magnesium zinc selenide MgZn6Se7 (R3m, No. 160), +1.6% biaxial (0001) strain at constant perpendicular cell length by GGA-PBE => electron effective mass 0.09 mₑ
Al3B5As8 (Cm, No. 8), biaxial ε∥ = -1%, (010) plane by vdW-DF => near-Fermi-level density of states (DOS, window half-width ≈ 0.4 eV) 0.059 states/eV per atom
Al3PAsSb (P3m1, No. 156) by GGA-PBE => ΔHf -0.4 eV per atom
titanium iridium palladium silicide TiIrPd2Si4 (Pm, No. 6), biaxial ε∥ = -1%, (001) plane by GGA-PBEsol => unit-cell edge length a 5.139 Å, b 3.834 Å, cell length c 6.211 Å, theoretical density 8.392 g cm⁻³, mean nearest-neighbour (NN) spacing 2.451 Å, shortest Ti–X distance (X in the first shell) 2.484 Å
wurtzite gallium nitride, pressurized to 1.5 GPa by rVV10 => relative enthalpy ΔH vs. the P63/mmc polymorph -419.4 meV atom⁻¹
lead ruthenium tin oxide Pb2RuSnO6 (I4/m, No. 87) by PW91 => magnetic moment per atom 0.2 μB per atom
Mg2GeO2S2 (Cm, No. 8) by r²SCAN => calculated band gap 1.6 eV
scandium indium gallium nitride ScIn2GaN4 (Cm, No. 8), pressurized to 7.5 GPa by GW (G₀W₀@PBE) => calculated band gap 1.9 eV
AlIn2SbAs2 (I-4m2, No. 119) by GGA-PBE => unit-cell edge length a 4.372 Å, cell length c 18.51 Å, theoretical density 4.959 g cm⁻³, mean nearest-neighbour (NN) spacing 2.635 Å, shortest As–X distance (X in the first shell) 2.542 Å, d_max from As to its first coordination shell 2.688 Å
Ti4Si3Ge (Pmmm), -2% biaxial strain in the (010) plane by GGA-PBEsol => average volume per atom 14 Å3/atom
zinc-blende BP (F-43m), -1.5% uniaxial strain along [111] by GGA-PBE => strain energy 3.390 meV atom⁻¹, σ_uniaxial (tensile > 0) -6.220 GPa
iron cobalt nickel boride FeCoNi2B4 (Pmm2, No. 25), Pmm2 ordered phase, 20% dissimilar pairs by LDA (remark: doubtful: it includes the strain energy of another functional's geometry) => E − E(Pmm2 order, 60% unlike pairs) 3.143 meV atom⁻¹
Hf3Si3N8 (C2, No. 5), pressurized to 5 GPa by GGA-PBEsol => average volume per atom 11 Å3/atom
α-MnTe (P63/mmc), -1% biaxial strain in the (0001) plane by PBE+rVV10L (remark: doubtful) => near-Fermi-level density of states (DOS, window half-width ≈ 0.2 eV) 0.177 states/eV per atom
GePb5C5Sn (Cm, No. 8), biaxial ε∥ = +1%, (001) plane by GGA-PBEsol => calculated band gap 0.0 eV
ordered Sn0.25Ge0.75O2 (C2/m, No. 12), biaxial ε∥ = +0.5%, (001) plane by GGA-PBE => average volume per atom 10 Å3/atom
alpha-lithium nitride by GW (G₀W₀@PBE) => calculated direct band gap 2.016 eV
Cu2O (Pn-3m), +2.4% biaxial strain in the (110) plane by r²SCAN => average volume per atom 13 Å3/atom; vs lab value: unstrained Cu2O (Pn-3m): volume 12.96 Å³/atom (diffraction)
potassium silver tantalum oxide KAgTa2O6 (R32, No. 155) by GGA-PBEsol (remark: doubtful) => mh* (harmonic average over directions) 5.001 mₑ
GaInNSb (R3m, No. 160) by GGA-PBEsol => near-Fermi-level density of states (DOS, window half-width ≈ 0.2 eV) 0.215 states/eV per atom
Ga5AlP6 (Pm) by HSE06@PBE => calculated direct band gap 2.342 eV
AgCuPdSn (F-43m), on the lattice of AgCuNiSn by LDA => near-Fermi-level density of states (DOS, window half-width ≈ 0.2 eV) 0.297 states/eV per atom, mean Fermi speed 11.02 10⁵ m/s
SnHfSe2Te2, sheet by GGA-PBEsol => E_vac − EF 5.6 eV
Sc2Nb2AuAg intermetallic (P-1, No. 2), atomic ordering with P-1 symmetry by optB86b-vdW => calculated band gap 0.0 eV
Li2CdPb intermetallic (Fm-3m, No. 225) by GGA-PBEsol => near-Fermi-level density of states (DOS, window half-width ≈ 0.2 eV) 0.325 states/eV per atom, mean Fermi speed 10.60 10⁵ m/s
strontium zirconium tin oxide Sr2ZrSnO6 (Pmm2, No. 25) by GGA-PBEsol => theoretical density 5.795 g cm⁻³, mean nearest-neighbour (NN) spacing 2.186 Å, unit-cell edge length a 4.107 Å, b 8.155 Å, cell length c 4.117 Å, average distance from the Sn site to its 6 nearest neighbors 2.043 Å
ordered Hf0.5Zr0.5C (R-3m, No. 166) by r²SCAN => near-Fermi-level density of states (DOS, window half-width ≈ 0.2 eV) 0.124 states/eV per atom
Bi2S3 (Pnma), -2% uniaxial strain along [010] by PBE+D3(BJ) => strain energy 2.417 meV atom⁻¹, σ_uniaxial (tensile > 0) -1.563 GPa
tin telluride, sheet by GGA-PBEsol => mean nearest-neighbour (NN) spacing 2.879 Å, thickness t measured between outermost atomic centres 3.129 Å, unit-cell edge length a 4.464 Å, b 4.466 Å, average distance from the Te site to its 5 nearest neighbors 3.109 Å
water (P42nm, No. 102), +3.6% strain along the [001] axis, no transverse cell relaxation by LDA (remark: doubtful) => mh* (harmonic average over directions) 1.902 mₑ
Sc4Co4Zn3In intermetallic (Amm2, No. 38) by GGA-PBE => magnetic moment per atom 0.2 μB per atom
3R-TaSe2 (R3m) by PET-MAD-S 1.6 (machine-learned potential) (remark: doubtful: it includes the strain energy of another functional's geometry) => ΔHf -0.9 eV per atom